{"formula": "LaAuSi", "sg": "P-6m2", "case": "(11-20) facet, 4.3 Å thin film", "xc": "MS1", "DOS near E_F (about ±0.2 eV) [states/eV per atom]": 0.654}
{"formula": "Sr4Pd6Zn2Al7Ga", "sg": "I-42m", "xc": "HSE06", "calculated energy gap [eV]": 0.0}
{"formula": "15R-SiC", "sg": "R3m", "case": "Se substituting for Si (site 3 of 5), 1 in 35", "xc": "r2SCAN+D4", "energy of substitution [eV]": 6.6}
{"formula": "Sc6InN7", "sg": "I4/mmm", "case": "O substituting for N (site 2 of 4), 7.14% O", "xc": "r²SCAN", "unit-cell parameter a [angstrom]": 3.189, "cell parameter along the c axis [angstrom]": 31.75, "doped-site bond distance d_avg, averaged over the 6 nearest neighbours [angstrom]": 2.275, "volume change per atom [%]": -0.332}
{"formula": "chromium diarsenide (CrAs2)", "sg": "Pnn2", "case": "neutral missing Cr atom, periodic cell with 36 atoms", "xc": "r²SCAN", "remark": "doubtful: the moment doesn't fit the electron count, so bands are partly filled on this k-mesh", "net μ_spin per cell [μ_B]": 2.199, "maximum local spin moment [μ_B]": 2.808}
{"formula": "Rb2AgPS4", "sg": "P-1", "case": "neutral missing S atom (site 2 of 4), periodic cell with 32 atoms", "xc": "HSE06", "calculated largest E_g near the Fermi energy [eV]": 3.275, "calculated HOMO-LUMO gap [eV]": 3.275, "lab value": "undoped Rb2AgPS4 (P-1): band gap = 2.6 eV (298 K, diffuse reflectance)"}
{"formula": "Ti2Ta2AlC3", "sg": "P3m1", "xc": "PBEsol", "K_0 [GPa]": 215}
{"formula": "ordered Hf0.5Zr0.5Cu3", "sg": "Pmm2", "case": "Au substituting for Cu (site 3 of 4), 1-in-24 replacement", "xc": "r²SCAN", "unit-cell parameter a [angstrom]": 4.442, "unit cell dimension b [angstrom]": 5.661, "cell parameter along the c axis [angstrom]": 4.528, "doped-site bond distance d_avg, averaged over the 12 nearest neighbours [angstrom]": 2.769, "volume change per atom [%]": 1.415}
{"formula": "H2Cu3O2F4", "sg": "P21/c", "case": "Cl substituting for O, 1 in 8", "xc": "r²SCAN", "remark": "not the ground state", "unit-cell parameter a [angstrom]": 5.547, "unit cell dimension b [angstrom]": 4.850, "cell parameter along the c axis [angstrom]": 10.06, "mean separation between the doped site and its nearest neighbour (NN) [angstrom]": 1.807, "volume change per atom [%]": 3.525}
{"formula": "ordered Ga0.5Al0.5P", "sg": "R-3m", "case": "(11-20) facet, 7.7 Å thin film", "xc": "HISS+SOC", "ionization potential (IP) [eV]": 5.8}
{"formula": "RbSc5Te2Se6", "sg": "Cm", "xc": "PET-OMat-S (machine-learned potential)", "K_0 [GPa]": 34}
{"formula": "SbSe2", "sg": "C2/m", "case": "sheet, layer number N = 1", "xc": "HSE12s", "calculated energy gap [eV]": 1.7}